Calculated properties

| crystal | symmetry | case | method | remark | result | measured |
|---|---|---|---|---|---|---|
| Cd3Te2S | P3m1 | - | strained cells' levels (r²SCAN, without spin-orbit coupling) | - | electrons' deformation potential 3.3 eV | - |
| A15 Nb3Ir | - | - | phonons alone in r²SCAN, at 300 K | - | mean free path of electrons at 300 K in r2SCAN 5.4 nm | - |
| Li2Ga7 intermetallic | Cm, #8 | - | r2SCAN | - | net moment 0.00 μB/atom | - |
| scandium bismuth selenide Sc4Bi3Se | R-3m, #166 | - | r2SCAN | - | density 7.26 g/cm³; energy above competing phases 40 meV/atom; cohesive energy 4.24 eV/atom; states at Fermi level 0.29 per eV per atom | - |
| K2Mg2Cd15 intermetallic | R-3m, #166 | - | r2SCAN | - | density 6.60 g/cm³; energy above competing phases 41 meV/atom; cohesive energy 1.19 eV/atom; states at Fermi level 0.34 per eV per atom | - |
| B1 K1 Mg1 O3 | P213, #198 | - | HSE06 | - | energy of formation -2.51 eV/atom | - |
| BiZn2VO6 | P-1 | - | r²SCAN+rVV10 | - | bulk modulus 91 GPa | - |
| Se1 Te1 Zr1 | P21/m, #11 | temperature: 300 | Boltzmann equation in r²SCAN+rVV10 | relaxed again to a c axis 8% shorter than its try's | mean width of the phonons, as a share of their frequency, at 300 K by the Boltzmann equation in r2SCAN 1.76 %; share of the lattice thermal conductivity that is tunnelling between modes at 300 K by the Boltzmann equation in r2SCAN 1.36 % | - |
| thulium rhodium germanide Tm5Rh4Ge10 | P4/mbm, #127 | - | r2SCAN | - | bulk modulus 121 GPa | - |
| Sr3Au2 intermetallic | R-3, #148 | - | r2SCAN | - | volume 33.2 Å³/atom | volume = 32.59 Å³/atom (diffraction) |
| ZnAl2O4 spinel | - | - | DD-r²SCANH with spin-orbit coupling | - | excess of the least direct gap over the band gap by DD-r2SCANH 0.00 eV | - |
| Ge1 Li2 Pb1 S4 | I-42m, #121 | temperature: 300 | PBEsol | - | lattice thermal conductivity along c at 300 K by the Boltzmann equation in PBEsol 0.82 W/(m K) | - |
| Ta2AsO6F | Imma | - | HSE06 with spin-orbit coupling where it matters, over all directions | - | mean electron mass 0.78 m_e | - |
| C49 TiSi2 | Cmcm | (131) surface | r2SCAN | - | work function 4.49 eV | TiSi2 (Fddd): work function = 3.95 eV |
| CaVO2 | R-3m | bands: r2scan, kelvin: 600 | r²SCAN+DMFT on the frontier bands at 600 K, paramagnetic | - | paramagnet's gap by DMFT on the frontier bands 3.8 eV; paramagnet's lasting local moment along one axis by DMFT on the frontier bands 3 μB | - |
| LuMn2 intermetallic | Cmcm, #63 | - | r2SCAN | - | density 8.63 g/cm³; energy above competing phases 15 meV/atom; cohesive energy 3.70 eV/atom; states at Fermi level 0.72 per eV per atom | - |
| zinc beryllium telluride ZnBeTe2 | I-42d, #122 | - | r²SCANh | - | theoretical band gap 2.88 eV | - |
| titanium indium nitride Ti2In2N | R-3m, #166 | - | r2SCAN | - | width of the hyperbolic range of photon energy 0.00 eV; chroma C* 6; lightness L* 81.8; redness a* -6; yellowness b* 0.0; least plasma energy over polarisations 2.42 eV | - |
| (10-12)-oriented C1 Ge3 Y5 surface | P63/mcm, #193 | - | r2SCAN | - | work function 3.33 eV | - |
| high-temperature BaSiO3 | - | - | r2SCAN | - | density 4.41 g/cm³; energy above competing phases 15 meV/atom; cohesive energy 6.27 eV/atom | density = 4.4 g/cm³ |
| magnesium iridium oxide Mg3IrO6 | R-3, #148 | - | r²SCAN, with HSE06's ε∞ | - | highest vibration at Γ, with the longitudinal shift 786 cm⁻¹; static birefringence 0.557 | - |
| magnesium iron chromium oxide MgFeCrO4 | Imma, #74 | - | HSE06 | - | theoretical band gap 2.67 eV | - |
| YZnPO | R-3m | (0001) surface | r²SCAN+rVV10 | - | ionization energy 4.40 eV | - |
| NaCl-type LiBr | - | - | r²SCAN+rVV10 | - | largest acousto-optic figure of merit for longitudinal sound 4.95 10⁻¹⁵ s³/kg; largest Brillouin figure n⁷p²/ρv 133.7 10⁻⁹ m² s/kg; change of the mean refractive index with pressure 14.95 10⁻³ per GPa; largest stress-optic coefficient 5.00 per TPa | - |